Computed values

MS-B86bl predicts that Zn substituting for Cu in CuAu-ordered CuAlSe2 [P-4m2] (1 in 8) (remark: doubtful: it includes the strain energy of another functional's geometry) has a ΔE_sub of 1.52 eV.
PET-MAD-S 1.6 (machine-learned potential) gives cubic Ca6Si2NF [Fm-3m] a G_Hill of 45.92 GPa, a modulus of elasticity (Hill average) of 105.8 GPa, a C11 of 114.6 GPa, a C12 of 18.74 GPa, a C44 of 44.63 GPa and a highest Gamma-point phonon wavenumber of the calculated cell of 477.4 cm^-1.
PBEsol+D3(BJ) predicts that monoclinic Al3InP2Sb2 [C2] has a me* of 0.35 mₑ.
PET-OMAD-S (machine-learned potential) predicts that Zr replacing Ti (Zr_Ti) in tetragonal MnTaTi2 [P4/mmm] (1 in 16) has a ΔE_sub of 0.59 eV.
optB88-vdW gives a (001)-oriented surface of monoclinic InAg2Au3 [P2/m] (19.2 Å film) a WF of 4.74 eV.
HLE16 predicts that a (001)-oriented surface of monoclinic ReTl2Cl2Br4 [C2/m] (17.7 Å film) (remark: not the ground state) has an E_vac − E_CBM of 5.86 eV.
r2SCAN+rVV10 gives the neutral F interstitial (F_i) in triclinic Re2W2SSe7 [P1] (24-atom cell, from the pure elements) an E_f of -2.02 eV.
LDA predicts that a (001)-cut slab of IrGeSe (about 14 Å thick (on the ordered crystal's own axes)) has a WF of 4.98 eV.
PBEsol predicts that In2GaP2Sb [Cm] has a lowest optical phonon frequency at Γ (imaginary shown as negative) of 45.36 cm^-1.
PBEsol predicts that Ge substituting for Pb in K2PbSeTe [P-1] (1 in 6) (remark: doubtful: it relaxed to a cell whose proportions differ from the given one's by over 8%) has a ΔE_sub of 0.25 eV.
HSE06 gives the (110) surface of Sr4Mg5La [P4/mmm] (8.6 Å film) a WF of 2.80 eV.
MACE-MPA-0 (machine-learned potential) gives O replacing N (O_N) in monoclinic La3NTe3 [C2/m] (1 in 4) a ΔE_sub of -3.18 eV.
optB88-vdW gives a (110)-oriented surface of tetragonal RhRu4Ti5 [P4/mmm] (4.3 Å film) a WF of 4.12 eV.
r2SCAN predicts that Se replacing S (Se_S) in tetragonal InZn2AgS4 [I-42m] (1 in 16) has a lattice parameter a of 5.606 Å, a unit cell dimension c of 11.26 Å, an average of the 4 shortest interatomic distances from the doping site of 2.528 Å and a per-atom volume change ΔV/V0 of 0.897 %.
HSE06 predicts that the (010) surface of LaY2RhPd2Sn3 [Amm2] (6.5 Å film) has an electronic DOS in a window of about ±0.2 eV centered on the Fermi energy of 0.321 states/eV per atom.
r2SCAN predicts that Ge substituting for Si (next to 4 Mo, 1 Si and 4 Ti) in Ti2Mo3Si4 [P21/c] (1 in 16) has a ΔE_sub of 0.55 eV.
r2SCAN gives a (10-10)-oriented surface of trigonal Cu2Pt [P-3m1] (11.6 Å film) a mean NN distance of 2.524 Å, a geometric slab thickness excluding atomic radii of 10.80 Å and a minimum distance between any two atoms of 2.436 Å.
OFR2 predicts that NpS2 [P4/nmm] has an electronic DOS in a window of about ±0.4 eV centered on the Fermi energy of 1.291 states/eV per atom, a spin polarisation of the electronic states near the Fermi level of 76.23 % and a maximum local spin moment of 3.486 μB.
Experimentally, BaTiO3 (P4mm) has a band gap of 3.55 eV (polycrystal, optical band gap). HISS gives monoclinic barium titanium oxide [C2/m] a calculated band gap of 6.17 eV.
PBEsol predicts that Hg substituting for Ga in Ta2GaC MAX phase [P63/mmc] (1 in 8) has an electronic DOS in a window of about ±0.4 eV centered on the Fermi energy of 0.363 states/eV per atom.
HISS gives Ga replacing Cu (Ga_Cu) in tetragonal Al2CuNiPt2Ti2 [P-4m2] (1 in 4) an electronic DOS in a window of about ±0.4 eV centered on the Fermi energy of 0.346 states/eV per atom.
MACE-MPA-0 (machine-learned potential) gives Cd replacing In (Cd_In) (11-fold site) in trigonal In3Pt2 [P-3m1] (1 in 18) a ΔE_sub of 0.19 eV.
r2SCAN gives a neutral Si-on-Ni antisite defect (Si_Ni) (10-fold site) in tetragonal Ni9CeSi2 [I41/amd] (24-atom cell) (remark: doubtful: the average over energy may be far from the value at the Fermi level itself, and can even change the other way) an electronic DOS in a window of about ±0.4 eV centered on the Fermi energy of 1.053 states/eV per atom.
r2SCAN predicts that Ga replacing In (Ga_In) in hexagonal InPd6Sb [P-6m2] (1 in 6) has an electronic DOS in a window of about ±0.4 eV centered on the Fermi energy of 0.422 states/eV per atom.
revTPSS predicts that orthorhombic CuMg2Ca2Se5 [Imm2] has an electronic DOS in a window of about ±0.4 eV centered on the Fermi energy of 0.388 states/eV per atom.
PBEsol predicts that Hf2NbGe2 [P4/mbm] has an electronic DOS in a window of about ±0.4 eV centered on the Fermi energy of 0.485 states/eV per atom.
r2SCAN+SOC gives a (100)-oriented surface of orthorhombic PtNb4 [Fmmm] (6.9 Å film) (remark: doubtful: it includes the strain energy of another functional's geometry) a surface energy γ of 2.65 J m⁻².
r2SCAN+D3(BJ)-ATM predicts that orthorhombic ZnHf5 [Cmmm] has an electronic DOS in a window of about ±0.4 eV centered on the Fermi energy of 0.939 states/eV per atom.
PBEsol gives tetragonal Sn2Ni4Sm [I4/mcm] a lattice parameter a of 7.629 Å, a unit cell dimension c of 7.772 Å, a calculated density of 9.141 g/cm3, a mean NN distance of 2.576 Å and a minimum distance between any two atoms of 2.486 Å.
mTASK gives orthorhombic GaCo2AgF8 [Cmmm] (remark: not the ground state) a maximum local spin moment of 2.853 μB.
HSE06 predicts that Sr2CuAgZn [Cm] has a calculated band gap of 0.00 eV.
r2SCAN predicts that Y2RhAl4Ge2 [I4/mmm] has a formation energy of -0.84 eV per atom.